Simulation summary

Within SevenNet-l3i5 (machine-learned potential), ZrTiPd2Si2 (zirconium titanium palladium silicide) [P-4m2] is found to have a bulk modulus of 137 GPa.
AsCuLi2S4 [I-42m] was studied in MACE-MPA-0 (machine-learned potential), where its bulk modulus equals 39 GPa.
Within PET-OMat-S (machine-learned potential), Ge14SiSn [P3m1] is found to have a bulk modulus of 54 GPa.
Within r²SCAN+D3(BJ), C5H3I2N [Fmm2] is found to have a bulk modulus of 10 GPa.
LiPt3 [Pm-3m] was studied in PBEsol, where its bulk modulus equals 213 GPa.
intermetallic VFeCoGa [P4_222] was studied in MACE-MPA-0 (machine-learned potential), where its bulk modulus equals 195 GPa.
BrF2NaSn [P2_1/m] was studied in PET-MAD-S 1.6 (machine-learned potential), where its bulk modulus equals 26 GPa.
Within PBEsol, Ru2BiO6 (ruthenium bismuth oxide) [P-31m] is found to have a bulk modulus of 139 GPa.
Within PET-OMAD-S (machine-learned potential), In3GaN4 (indium gallium nitride) [Pm-3m] is found to have a bulk modulus of 179 GPa.
ytterbium(II) chloride [Pnnm] (at the lattice parameters of YbBr2) was studied in PBEsol, where its bulk modulus equals 17 GPa.
Zr2InTe4 [P2/m] was studied in PBEsol, where its bulk modulus equals 29 GPa.
Experiment gives CdO (monteponite, Fm-3m) a bulk modulus of 148 GPa (isothermal). Within PBEsol, wurtzite CdO [P63mc] (started as Cmc21) is found to have a bulk modulus of 103 GPa.
Ti3WCu3 [R3m] was studied in SevenNet-0 (machine-learned potential) (remark: doubtful: it relaxed to a cell whose proportions differ from the given one's by over 8%), where its bulk modulus equals 138 GPa.
Within LDA, Ca2IrO4 (calcium iridium oxide) [I4/mmm] is found to have a bulk modulus of 182 GPa.
intermetallic RbK4CuBi2 [R-3m] was studied in r²SCAN, where its bulk modulus equals 16 GPa.
Within PBEsol, intermetallic AuSnBi [P-43m] is found to have a bulk modulus of 75 GPa.
Hg3STe3Zn [R3m] was studied in PBEsol, where its bulk modulus equals 45 GPa.
Within PBEsol, GdC2 [C2/c] is found to have a bulk modulus of 100 GPa.
Within PET-OMAD-S (machine-learned potential), Br3ClCs2Ge [Immm] is found to have a bulk modulus of 18 GPa.
Within PBEsol, intermetallic Nb6ZnBi2 [P-62m] is found to have a bulk modulus of 143 GPa.
Within PET-OMat-S (machine-learned potential), Ca2GeSiZn6 [Amm2] is found to have a bulk modulus of 60 GPa.
Within rev-vdW-DF2, intermetallic Zr2PdZn [Fm-3m] is found to have a bulk modulus of 126 GPa.
Within r²SCAN, intermetallic Ru3Sn4 [R-3m] is found to have a bulk modulus of 152 GPa.
Within MACE-MPA-0 (machine-learned potential), In2CuVS4 (indium copper vanadium sulfide) [Amm2] (remark: doubtful: it relaxed to a cell whose proportions differ from the given one's by over 8%) is found to have a bulk modulus of 47 GPa.
intermetallic TaNb [Pmm2] was studied in PBEsol, where its bulk modulus equals 195 GPa.
FrLiHgTe2 (francium lithium mercury telluride) [I-4m2] was studied in PET-MAD-S 1.6 (machine-learned potential), where its bulk modulus equals 21 GPa.
Within PET-OMat-S (machine-learned potential), Ni2CoTaO6 (nickel cobalt tantalum oxide) [R3] is found to have a bulk modulus of 181 GPa.
strontium trisulfide [P-42_1m] was studied in r²SCAN, where its bulk modulus equals 43 GPa.
Within SevenNet-0 (machine-learned potential), Mn5CoIn6 [Immm] is found to have a bulk modulus of 61 GPa.
Within MACE-MPA-0+D3(BJ) (machine-learned potential), COS [R3m] is found to have a bulk modulus of 8 GPa.
Experimentally, HfIr3 (Pm-3m) has a bulk modulus of 279 GPa (powder, high-pressure X-ray diffraction). L12 HfIr3 (under an applied pressure of 2 GPa) was studied in HSE06, where its bulk modulus equals 318 GPa.
Within PET-OMat-S (machine-learned potential), VMoSi (vanadium molybdenum silicide) [Pnma] is found to have a bulk modulus of 197 GPa.